2H delafossite AgAlO2(11-20) surface (thickness t = 4.3 Å) was studied in HSE06@PBE, where its theoretical band gap Eg equals 2.9 eV. Experimentally, bulk AgAlO2 (orthorhombic β, Pna21) has a band gap of 2.95 eV.
A nanosheet of α-GeS (2-layer) was studied in PBE0@PBE, where its theoretical band gap Eg equals 2.6 eV. In the lab, GeS (Pnma) shows a band gap of 1.6 eV (nanostructure, 60 layers, absorption edge).
MgZn2O3(010) surface (Imm2, no. 44) (thickness t = 9.7 Å) was studied in HSE06@PBE, where its theoretical band gap Eg equals 3.5 eV. In the lab, MgZn2O3 (alloy, P63mc) shows a band gap of 3.99 eV (film, optical transmission).
K2AlInTe4 (I-42m, no. 121) was studied in DFT-LDA, where its theoretical band gap Eg equals 1.1 eV.